Computed values

Within r²SCAN, the (010) surface of InGaAsSb (Cm) (10.8 Å film) is found to have an EA of 3.99 eV.
The (11-20) surface of CsScS$_2$ (P6$_3$/mmc) (9.6 Å film) was studied in SOGGA (remark: doubtful: it includes the strain energy of another functional's geometry), where its surface energy per unit area equals 0.48 J/m2.
The (001) surface of SrLaCo (Cmcm) (7.9 Å film) was studied in HSE06, where its work function equals 2.40 eV.
Within HSE06, the (110) surface of Sn2Zr3Se8 (C2/m) (13.3 Å film) is found to have a calculated minimum direct band gap of 1.332 eV.
Within TASK, Pt$_\text{Au}$ (site 2 of 2) in CsAuF$_4$ (C2/m) (1 in 4) is found to have a total magnetization of the cell of 1 μ_B and a highest spin moment of any atom of 0.722 μ_B.
Within HSE06+D3(BJ), neutral V$_\text{C}$ (site 4 of 4) in AgC$_4$NH$_3$I (P-1) (60-atom cell) is found to have a calculated largest E$_g$ near the Fermi energy of 1.925 eV and a calculated ε(lowest unoccupied) − ε(highest occupied) of 1.925 eV. Experiment gives undoped AgC4NH3I (P-1) an optical gap of 2.92 eV (powder, diffuse reflectance).
Within BEEF-vdW, Fe$_3$PtNi$_2$ (Pmma) (remark: doubtful: it includes the strain energy of another functional's geometry) is found to have a formation energy from the elements of -0.09 eV per atom.
The (100) surface of Mg$_2$YGa$_4$ (C2/c) (8.1 Å film) was studied in HSE06 (remark: doubtful: it includes the strain energy of another functional's geometry), where its surface energy per unit area equals 0.98 J/m2.
Ti2NbAl5 (I4/mmm) was studied in r²SCAN, where its V/N equals 15.9 Å³/atom.
Within HSE06@PBE, an atomically thin sheet of Sn$_3$S$_4$Se$_2$ (C2/m) (2 layers) is found to have an EA of 4.99 eV.
Within evGW0@PBEsol, Ga$_\text{Al}$ (site 1 of 3) in InAl$_3$N$_4$ (R3m) (1 in 12) is found to have a calculated largest E$_g$ near the Fermi energy of 2.459 eV and a calculated ε(lowest unoccupied) − ε(highest occupied) of 2.459 eV.
Within PBEsol, InAl$_4$P$_4$Sb (R3m) is found to have a calculated ε(lowest unoccupied) − ε(highest occupied) of 0.186 eV.
Hg4MgSSe3Te (#6) was studied in PBEsol, where its V/N equals 28.9 Å³/atom.
Within TM, Mg$_3$CdZn$_2$Te$_3$S$_3$ (Pm) (remark: doubtful: it includes the strain energy of another functional's geometry) is found to have a mixing energy relative to Mg$_3$CdZn$_2$S$_6$ and Mg$_3$CdZn$_2$Te$_6$ in the R3m structure of 38.67 meV per atom.
An atomically thin sheet of InGaSe$_2$ (C2/m) (2 layers) was studied in HSE06+D3, where its calculated VBM–CBM gap equals 2.11 eV.
Neutral V$_\text{Tl}$ in TlCuF$_3$ (I4/mcm) (30-atom cell) was studied in r²SCAN, where its electronic density of states near the Fermi level (within about 0.4 eV) equals 0.271 states/eV per atom.